First-principles data

According to HSE06+D3, monoclinic sulfurous dichloride (P2_1/c, no. 14) has a V/N of 24.7 Å^3/atom. At the r2SCANh level, cubic perovskite sodium metaantimonate shows a V/N of 11.7 Å^3/atom. When NaSbO3 (R-3) is measured, the volume is 12.92 Å³/atom (diffraction). At the r2SCAN+rVV10 level, monoclinic AlSnAsO4 (P2_1, no. 4) shows a V/N of 14.7 Å^3/atom. At the r2SCAN+U level, monoclinic LiCuO2 (C2/m, no. 12) shows a V/N of 9.3 Å^3/atom. According to r2SCAN+rVV10, orthorhombic Al2SeF4 (Cmmm, no. 65) has a V/N of 13.3 Å^3/atom. At the r2SCAN+rVV10 level, zinc-blende GaBi (F-43m) (no spin) shows a V/N of 31.5 Å^3/atom. According to r²SCAN, rhombohedral Cs4BaAu6 (R-3c, no. 167) has a V/N of 41.5 Å^3/atom. At the r²SCAN level, AgGeSb2 (I-42d) shows a V/N of 29.7 Å^3/atom.